When LuAgMo2O8 (No. 164) is calculated with DFT-PBEsol, the static dielectric constant is 10.
We ran GW (G0W0 from r2SCAN) on Pb2ScO3F (No. 129) and found that its computed E_gap is 2.8 eV.
When C15H10O2 (No. 2) (under 3 GPa pressure) is calculated with HSE06+D3, the computed E_gap is 2.3 eV.
Experimentally, unstrained CuAlS2 (chalcopyrite, I-42d) has a refractive index of 2.4. When chalcopyrite copper aluminum disulfide (No. 122) ((110) plane strained biaxially by +2%) is calculated with HSE06+BSE, the optical reflectivity at a wavelength of 589 nm is 19.47 % and the refractive index n (λ = 589 nm) is 2.579.
We ran GW (G0W0 from r2SCAN) on AgCNS (No. 15) (uniaxial strain ε = -1.5% along [100]) and found that its computed Eg (direct) is 4.148 eV.
As measured, CsF (Fm-3m) has a volume of 27.11 Å³/atom (diffraction). When rock-salt cesium fluoride is calculated with DFT (LDA), the mean atomic volume is 24 Å^3/atom.
When Th4N2Bi2SO (C222) is calculated with DFT (r2SCAN), the strong-absorption onset (α = 10 μm⁻¹) is 1.119 eV, the optical reflectivity at a wavelength of 589 nm is 39.84 %, the refractive index n (λ = 589 nm) is 4.015, the imaginary part of the refractive index at 589 nm is 1.242, the refractive index n (λ = 193 nm) is 1.601 and the imaginary part of the refractive index at 193 nm is 1.750.
We ran MN15-L on SF6 (Im-3m) (at 6 GPa) (remark: doubtful) and found that its hole effective mass mh* harmonically averaged over directions is 4.700 m₀.
We ran HSEsol on TiRuCoAl (No. 47) and found that its mean atomic volume is 13 Å^3/atom.
We ran v2-sregTM on TiMnAs (No. 189) (parallel spins) and found that its spin polarisation in the vicinity of the Fermi level is 26.89 % and its max. atomic spin moment ms is 0.739 μ_B.
When Ag2PdSn (No. 156) is calculated with DFT-PBEsol, the mean atomic volume is 18 Å^3/atom.
We ran PBEsol+U on nickel oxide (No. 166) (uniaxial strain ε = -0.75% along [1-100]) and found that its net magnetization is 0.0 μ_B/atom.
We ran DFT (LDA) on Y3Ga2SiGe (Cm) and found that its mean atomic volume is 21 Å^3/atom.
We ran DFT-PBEsol on Mn3SnGe2 (No. 191) and found that its VRH shear modulus G is 88.52 GPa, its Hill Young's modulus EH is 220.2 GPa, its elastic constant C11 is 281.4 GPa, its elastic constant C12 is 93.57 GPa, its elastic constant C13 is 72.59 GPa and its elastic constant C33 is 251.8 GPa.
When TiPd3Au2 (No. 65) is calculated with PBEsol+DMFT, the max. long-lived d moment (PM state) is 0.188 μ_B, the largest equal-time local magnetic moment of any d shell is 1.602 μ_B and the quasiparticle mass renormalisation is 1.146.
When MgGaAlSe3Te (No. 1) is calculated with DFT-PBEsol, the incompressibility is 33 GPa.
We ran DD-PBE0 on C20H10Br8O4 (No. 2) and found that its computed Eg (direct) is 4.096 eV.
When BiAlCl6 (No. 148) is calculated with DFT (LDA), the heat of formation is -1.4 eV per atom.
Measurements on U2Cr3Si (P63/mmc) find a = 5.125, c = 8.265 Å (MgZn2 type). We ran DFT (r2SCAN) on U2Cr3Si (P63/mmc) and found that its cell parameter a is 5.079 angstrom, its c-axis length is 8.053 angstrom, its D_calc is 12.19 g/cm3 and its average distance from each atom to its closest neighbor is 2.517 angstrom.
When ZnTiF6 (P-31c) is calculated with DFT (LDA) (remark: without LO-TO splitting), the highest optical phonon frequency at Γ is 748 cm^-1.
We ran RS-DDH on LiLa2AuO2Te2 (No. 115) and found that its computed Eg (direct) is 2.203 eV.
When Fe3CoPdNi (No. 156) is calculated with EAM (force field) (remark: without LO-TO splitting), the highest optical phonon frequency at Γ is 274 cm^-1.
When Fe2Te3O12 (No. 14) is calculated with DFT-PBEsol (remark: not the ground state), the hole effective mass mh* harmonically averaged over directions is 1.616 m₀, the VRH shear modulus G is 20.67 GPa, the Hill Young's modulus EH is 50.71 GPa, the max. atomic spin moment ms is 3.833 μ_B, the ν_VRH is 0.227 and the longitudinal sound velocity vl (polycrystalline) is 3.639 km/s.
We ran PET-OMat-S (machine-learned potential) on ordered Cd0.8Mg0.2Se0.1S0.1Te0.8 (No. 1) (under 1.5 GPa pressure) and found that its mean atomic volume is 33 Å^3/atom.
In experiments on unstrained RuO2 (rutile, P42/mnm), the density is 6.97 g/cm³. In experiments on unstrained RuO2 (tetragonal, P42/mnm), a = 4.51, c = 3.11 Å. When ruthenium dioxide (No. 136) ((110) plane strained biaxially by +1%) is calculated with DFT (r2SCAN), the cell parameter a is 4.495 angstrom, the c-axis length is 3.144 angstrom, the D_calc is 6.958 g/cm3, the average distance from each atom to its closest neighbor is 1.944 angstrom, the minimum first-shell coordination distance d_min of Ru is 1.932 angstrom and the d_max from Ru to its first coordination shell is 2.005 angstrom.
We ran DFT-PBEsol on Na2ZnSnS4 (No. 121) and found that its mean atomic volume is 24 Å^3/atom.
When ordered ScAgCuIn0.5Ga0.5 (No. 115) is calculated with hybrid DFT (HSE06), the heat of formation is -0.3 eV per atom.
When MgLa2CrO6 (No. 148) ((0001) plane strained biaxially by -0.8%) is calculated with DFT-PBEsol, the mean atomic volume is 11 Å^3/atom.
When Ta3Zr2Fe2 (C2/m) (-2.4% biaxial strain in the (001) plane) is calculated with PET-OMAD-S (machine-learned potential), the mean atomic volume is 17 Å^3/atom.
When Rh4CuAl5 (No. 123) ((001) plane strained biaxially by -2.4%) is calculated with DFT (r2SCAN), the cell parameter a is 2.893 angstrom, the c-axis length is 15.33 angstrom, the D_calc is 7.893 g/cm3, the average distance from each atom to its closest neighbor is 2.555 angstrom, the minimum first-shell coordination distance d_min of Rh is 2.555 angstrom and the d_max from Rh to its first coordination shell is 2.563 angstrom.
When ordered Sn0.5Ge0.25Si0.25O2 (No. 82) is calculated with SevenNet-0 (machine-learned potential), the mean atomic volume is 10 Å^3/atom.
Measurements on unstrained Ni (Fm-3m) find a volume of 10.94 Å³/atom (diffraction). When nickel (uniaxial strain ε = +1.5% along [111]) is calculated with DFT (r2SCAN), the mean atomic volume is 11 Å^3/atom.